Simulation summary

HgRh2O4 in Fd-3m by PBEsol => bulk modulus B0 176 GPa
α-GeSe in Pnma, -1% uniaxial strain along [010] by sX-LDA => computed minimum vertical band gap 1.066 eV [measured: unstrained GeSe (orthorhombic layered, Pnma): smallest direct gap = 1.21 eV (300 K, photoreflectance)]
TaPt2SSe5 in P3m1, at p = 3 GPa by r2SCAN+D3(BJ) => lowest ω_opt(Γ) (< 0 if imaginary) 30.10 1/cm
MgCd2Zn3Se6 in P3m1 by PBEsol (remark: doubtful) => mean clamped-ion dielectric constant 7.188, n∞ (orientational average) 2.681
rutile-type zirconium(IV) oxide, at p = 6 GPa by PET-OMat-S (machine-learned potential) (remark: without LO-TO splitting) => highest Γ-point phonon frequency 780 1/cm [measured: ZrO2 (monoclinic, P21/c) at ambient pressure: highest zone-centre phonon = 753 cm⁻¹ (powder, Raman spectroscopy)]
Ga2Al2P3Sb in R3m by SCAN => harmonic mean of the directional hole effective masses 0.261 mₑ
La2NCl in R-3m by LAK => E_f -1.86 eV per atom
Hf2Si3C4Ge in R3m, at p = 6 GPa by r2SCAN => average DOS within approximately ±0.2 eV of the Fermi level 0.279 states/eV per atom
Sr2CdAu in Amm2, in the Sr2MgAu lattice by PBEsol => average DOS within approximately ±0.2 eV of the Fermi level 0.668 states/eV per atom, Fermi-surface average of vF 4.292 10⁵ m/s, isotropically averaged Drude plasma energy 3.755 eV, direction-averaged resistivity scaling figure of merit (ρ0λ) 20.26 10⁻¹⁶ Ω m²
Cd7Se5Te2 in R3m by Stillinger-Weber (force field) => average volume per atom 29.4 Å³/atom
ordered Ge0.25Si0.75 in Cmcm, under biaxial strain of -1.5% in the (001) plane by LDA => average volume per atom 19.9 Å³/atom
In2Al3As3P2 in R3m by PBEsol (remark: without LO-TO splitting) => highest Γ-point phonon frequency 441 1/cm